| crystal | symmetry | system | functional | result | experiment |
|---|---|---|---|---|---|
| CrFeZnO4 | Imma, #74 | - | r2SCAN+U | bulk modulus B_0 191 GPa | - |
| lanthanum(III) tungstate | C2/c, #15 | - | DFT (r2SCAN) | absolute ratio of negative- to positive-Grüneisen mode contributions to thermal expansion at 300 K, calculated with r²SCAN 12 %; α_V/3 at 300 K (r2SCAN, full QHA) 6.5 ppm/°C; maximum directional CTE α_max (r2SCAN, 300 K) 9.4 ppm/°C; minimum principal CTE α_min at 300 K (r2SCAN) 0.9 ppm/°C; thermal expansion coefficient along the axis of lowest expansion at 300 K calculated with r2SCAN 0.9 ppm/°C | - |
| SnPdF6 | R-3, #148 | - | DFT (r2SCAN) | largest atomic magnetic moment 1.46 μB; μ_0M_s 0.00 T; min(E_non-FM) − E_FM -5 meV per magnetic atom | - |
| InPd5Se | P4/mmm, #123 | - | r2SCAN+rVV10 | density ρ 10.56 g/cc; signed distance to the hull of all other phases (positive above) 2 meV per atom; crystal binding energy relative to isolated atoms 4.35 eV atom⁻¹; DOS at the Fermi level 0.45 per eV per atom | - |
| zinc-blende BeSe | F-43m | temperature: 300 | hybrid DFT (HSE06) | HSE06 κ_ph(300 K) along the crystallographic c axis from the Peierls–Boltzmann equation 109.45 W/(m·K) | - |
| Fe3MnSi4 | R3, #146 | (01-12) surface | DFT (r2SCAN) | surface energy 1.9 J m-2 | - |
| Cu5RbS3 | Pmma, #51 | - | HSE06 with spin-orbit coupling, on the junction's k-mesh | computed bandgap of the junction crystal including SOC 1.12 eV | - |
| farringtonite-type cobalt phosphate | - | - | r2SCAN+U | largest atomic magnetic moment 2.65 μB; μ_0M_s 0.00 T; min(E_non-FM) − E_FM -6 meV per magnetic atom | ordered moment 3.77 μB (single crystal, for Co, 4.2 K, single-crystal neutron diffraction) |
| Al5Ag3 | Cm, #8 | - | DFT (r2SCAN) | λ × mean-squared phonon energy from r2SCAN (SOC correction included, if any) 180 meV²; α²F-weighted log-average phonon energy from r2SCAN, including any correction for SOC 19.3 meV | - |
| RbNaTa2O6 | P4/mmm | - | PBEsol, with HSE06's band energies | weighted hole mobility μ(m*_DOS/m_e)^(3/2) 110 cm²/Vs; hole mobility perpendicular to the c axis in a tetragonal, trigonal or hexagonal crystal 5 cm²/Vs | - |
| Ba2LuSbO6 | Fm-3m | - | r2SCAN0 | net magnetic moment μ 0.0 μ_B/atom | - |
| Cr2Tm2C3 | C2/m, #12 | - | DFT (r2SCAN) | bulk modulus B_0 164 GPa | - |
| Rh4MgY3 | R-3m, #166 | - | DFT (r2SCAN) | formation enthalpy -0.8 eV atom⁻¹ | - |
| indium niobate | P2/c, #13 | temperature: 300 | hybrid DFT (HSE06) | κ_ph at 300 K along the most thermally conductive direction, from the BTE at the HSE06 level 11.73 W/(m·K); direction-averaged LTC in the isotopically pure limit at 300 K (phonon BTE at the HSE06 level) 9.19 W/(m·K); 4ph share of the total scattering rate of heat-carrying phonons at 300 K (HSE06 phonon BTE) 4.3 %; phonon mean free path at which the normalized cumulative κ_L reaches 0.5 (BTE with HSE06, T = 300 K) 35.2 nm; aa component of the lattice thermal conductivity tensor at 300 K (phonon Boltzmann equation, DFT-HSE06) 9.51 W/(m·K); κ_L along b at 300 K (BTE, HSE06) 6.38 W/(m·K) | - |
| Sc4ZrN4 | Cm | spin-orbit: if heavy | r2SCAN with the coupling to phonons | Sommerfeld coefficient γ (r2SCAN, SOC-corrected where applicable) 9.37 mJ/(mol K²) | - |
| SnGa2MgN4 | Pc, #7 | temperature: 900, bands: hse06, carriers: electrons, doping: 19 | AMSET without the carriers' screening of phonons (r2SCAN's bands fitted to HSE06's, with spin-orbit coupling) | AMSET electron drift mobility at T = 900 K 73 cm²/Vs; electron mobility μ_e at 900 K along the second-highest-mobility axis (AMSET) 73 cm²/Vs; ratio of POP to total scattering rate for electrons in the pristine crystal at T = 900 K 94 %; intrinsic electron–polar-phonon scattering rate at 900 K 101.2 per ps; electron mobility at n = 10¹⁹ cm⁻³ and 900 K (AMSET) 54 cm²/Vs; electrical conductivity σ calculated with AMSET for 10¹⁹ cm⁻³ electron doping at 900 K 86 S/cm | - |
| Ni12Ca2As7 | P-6, #174 | - | DFT (r2SCAN) | density ρ 7.60 g/cc; signed distance to the hull of all other phases (positive above) 9 meV per atom; crystal binding energy relative to isolated atoms 4.30 eV atom⁻¹; DOS at the Fermi level 0.71 per eV per atom | - |
| L10 PtCo | P4/mmm, #123 | - | DFT-PBEsol | direction-averaged CLTE (PBEsol, full QHA, T = 300 K) 10.7 ppm/°C; degree of cancellation of the positive part of the thermal expansion by negative-γ phonon modes at 300 K with the PBEsol functional 0.00 % | PtCo (phase not stated): linear thermal expansion coefficient 9.3 10⁻⁶/K (273 to 373 K) |
| Sn2Rb2O3 | I213, #199 | - | r2SCAN+rVV10 | lattice thermal conductivity along the most conductive direction at 300 K (BTE, r2SCAN) 1.35 W/(m·K) | - |
| NiVO4 | C2/c | - | hybrid DFT (HSE06) | computed bandgap energy 2.2 eV | - |
| InRuSc2 | P4/mmm, #123 | - | DFT (r2SCAN) | V/N 19 Å³/atom | volume 19.23 Å³/atom (293 K, diffraction) |
| Mo2Si | Fddd, #70 | - | DFT (r2SCAN) | pressure derivative of the highest zone-centre vibrational frequency 3.28 cm⁻¹ per GPa; Grüneisen parameter γ of the highest Γ-point mode 1.69; dω/dP of the highest Raman-active mode 3.28 cm⁻¹ per GPa; smallest zone-centre mode Grüneisen parameter γ_i (ω > 50 cm⁻¹) 0.97; B (hydrostatic compression) 260 GPa; maximum zone-center phonon frequency without the nonanalytic correction 506 cm⁻¹ | - |
| PrScGe | I4/mmm | - | DFT (r2SCAN) | V/N 25 Å³/atom | - |
| rubidium trisulfide | Cmc21, #36 | - | DFT-PBEsol | formation enthalpy -0.8 eV atom⁻¹ | - |